At the MACE-MPA-0 (machine-learned potential) level, barium monosilicide [Cmcm] shows a volume of 31.6 Å³/atom. Experiment gives it a volume of 30.97 Å³/atom (diffraction).

According to PBE+D3(BJ), Mg4SnSiO8 [F-43m] has a volume of 10.5 Å³/atom.

According to DFT (PBE), VFeCoAl [F-43m] has a density of states within about 0.2 eV of the Fermi level of 0.764 states/eV per atom, a mean Fermi velocity of 1.776 10⁵ m/s, a spin polarisation near the Fermi level of 80.28 % and a largest spin moment on one atom of 0.561 μB.

At the DFT (PBEsol) level, B2Al2AsPSb2 [R3m] (remark: doubtful: the cell and its end members may not have kept one structure) shows an energy of mixing from BAlAsSb and BAlPSb in the R3m structure of 2.322 meV/atom.

At the DFT (PBEsol) level, GeSiO4 [Cc] (remark: doubtful: it includes the strain energy of another functional's geometry) shows a formation energy of -2.13 eV/atom.

At the PBE+D2 level, the (0001) surface plane of 4H hexagonal silver (11.7 Å film) (remark: doubtful: it includes the strain energy of another functional's geometry) shows a surface energy of 1.39 J/m2. Measurements on Ag (Fm-3m) find a mean surface energy of 1.13 J/m² (solid-vapor interface).

At the PET-OMAD-S (machine-learned potential) level, a neutral Se vacancy defect in pyrite-type palladium diselenide (24-atom cell, Pd-rich) shows a formation energy of 0.66 eV.

According to HSE06+D3(BJ), the (11-20) surface plane of Ga2SiTe [P3m1] (8.3 Å film) has a computed band gap of 1.42 eV.

At the DFT (PBEsol) level, BaHfTe3 [Pnma] shows a lowest optical phonon at the zone centre (negative if imaginary) of -40.92 cm⁻¹.

According to rSCAN, ZrSeTe [R3m] (remark: doubtful: it includes the strain energy of another functional's geometry) has a formation energy of -1.17 eV/atom.

At the r²SCAN+D3(BJ) level, the (001) surface of Al [Fm-3m] (18.1 Å film) shows a density of states within about 0.2 eV of the Fermi level of 0.374 states/eV per atom.

At the MACE-MPA-0 (machine-learned potential) level, In4P3N [P-43m] shows a volume of 23.4 Å³/atom.

At the PET-OMat-S+D3(BJ) (machine-learned potential) level, Bi2Sc2S3Te3 [Cm] shows a bulk modulus of 37 GPa.

According to DFT (PBEsol), GaAl3Sb3As [Pm] has a formation energy of -0.16 eV/atom.

According to DFT-LDA, a sheet of 2H-molybdenum ditelluride (1 layer) has a hole mass (harmonic mean over directions) of 0.692 m_e.

According to rVV10, a sheet of CuCrBr4 [P2/m] (2 layers) has a net magnetic moment of 0.50 μB/atom.

At the DFT (PBEsol) level, a sheet of Bi2BrI2Cl3 shows an energy of mixing from Bi2BrI5 and Bi2BrCl5 as such sheets of 5.577 meV/atom.

According to rev-vdW-DF2, SnGeC2 [P21/m] (remark: doubtful: it includes the strain energy of another functional's geometry) has an energy of mixing from GeC and SnC in the R-3m structure of 31.89 meV/atom.

According to SCAN, WHfMo2Se8 [Pmm2] has a density of states within about 0.4 eV of the Fermi level of 0.276 states/eV per atom.

According to DFT-LDA, a (11-20) film of Ga2AsSb (about 8 Å thick ({110} on the underlying cubic axes)) has an ionization energy of 4.94 eV.

According to DFT (PBEsol), CaMgSnPBr3 [Pmmm] (remark: doubtful: the cell and its end members may not have kept one structure) has an energy of mixing from Mg2SnPBr3 and Ca2SnPBr3 in the P4/mmm structure of 11.46 meV/atom.

At the MACE-MPA-0 (machine-learned potential) level, SnSi2CGe2 [P3m1] shows a lowest optical phonon at the zone centre (negative if imaginary) of 58.28 cm⁻¹.

According to WC, the (001) surface of Co [Fm-3m] (10.4 Å film) has a density of states within about 0.2 eV of the Fermi level of 1.125 states/eV per atom, a spin polarisation near the Fermi level of -73.32 % and a largest spin moment on one atom of 1.851 μB.

At the HSE06 hybrid DFT level, a sheet of WMoTe4 [Cm] (2 layers) (remark: doubtful) shows an ionization energy of 5.11 eV.

At the rev-vdW-DF2 level, ZrMoCS [P-6m2] (remark: doubtful: it includes the strain energy of another functional's geometry) shows a formation energy of -0.94 eV/atom.

At the DFT (PBEsol) level, the (110) surface plane of W3Mo4 [C2/m] (12.9 Å film) shows a density of states within about 0.2 eV of the Fermi level of 0.727 states/eV per atom.

According to PW91, the (11-20) surface plane of KNaI2 [R-3m] (7.1 Å film) has an ionization energy of 4.94 eV.

At the DFT-LDA level, the (110) surface plane of rutile titanium dioxide [P42/mnm] (9.7 Å film) shows a surface energy of 1.07 J/m2. When TiO2 (rutile, P42/mnm) is measured, the mean surface energy is 2.2 J/m² (calorimetry).

At the r2SCAN meta-GGA level, TiTaO4 [I41md] shows a volume of 11.3 Å³/atom.

At the DFT (PBEsol) level, the (11-20) surface plane of KMgAs [P63mc] (8.9 Å film) shows an ionization energy of 2.69 eV.

According to HSEsol, an In atom occupying a Pb lattice site in galena (lead sulfide) [Fm-3m] (12.5% In) (remark: doubtful) has a net spin moment of the cell of 0.000 μB and a largest spin moment on one atom of 0.000 μB.

At the DFT-LDA level, a neutral In vacancy in InGaZnO4 [R3m] (28-atom cell) shows a net spin moment of the cell of 3 μB and a largest spin moment on one atom of 0.512 μB.